First-principles data

We ran DFT (r2SCAN) on a disordered solid solution of Hf0.5Ti0.5CuSn (P63mc) and found that its volume is 17.7 Å³ per atom. When a disordered solid solution of Al1.5Ti0.5O3 (P-1) is calculated with r2SCAN+U, the volume is 9.1 Å³ per atom. We ran DFT (r2SCAN) on Zr4CN (I41md) and found that its volume is 16.6 Å³ per atom. When a random alloy of As2S2.25Se0.75 (P21/c) is calculated with r2SCAN+rVV10, the volume is 24.3 Å³ per atom. As measured, V7O13 (P-1) has a volume of 9.93 Å³/atom (diffraction). We ran DFT (r2SCAN) on V7O13 (P-1) and found that its volume is 9.9 Å³ per atom. We ran r2SCAN+rVV10 on Au2P2Se6 (C2/m) and found that its volume is 24.7 Å³ per atom. When a disordered solid solution of Cu2ZnSi0.75Ge0.25S4 (Pmn21) is calculated with DFT (r2SCAN), the volume is 18.1 Å³ per atom. We ran r2SCAN+rVV10 on CrRhTe4 (P2/m) and found that its volume is 25.0 Å³ per atom. In experiments on WO3 (P21/c), the volume is 13.24 Å³/atom (diffraction). We ran DFT (r2SCAN) on cubic WO3 and found that its volume is 13.7 Å³ per atom. We ran DFT (r2SCAN) on a disordered solid solution of CoGa0.267Al0.733 (Pm-3m) and found that its volume is 11.4 Å³ per atom. We ran DFT (r2SCAN) on a disordered solid solution of CuGa0.125Al0.875Se2 (I-42d) and found that its volume is 21.6 Å³ per atom. When SbAs3Te6 (P21/m) is calculated with r2SCAN+rVV10, the volume is 31.3 Å³ per atom. When a disordered solid solution of La2.25Y0.75Ru (Pnma) is calculated with DFT (r2SCAN), the volume is 30.3 Å³ per atom. When Ti4SiC2 (Cmcm) is calculated with DFT (r2SCAN), the volume is 12.7 Å³ per atom. When a disordered solid solution of Zn0.875Mg0.125SiN2 (Pna21) is calculated with DFT (r2SCAN), the volume is 10.3 Å³ per atom. When Sr2GeO4 (P21/c) is calculated with DFT (r2SCAN), the volume is 14.9 Å³ per atom.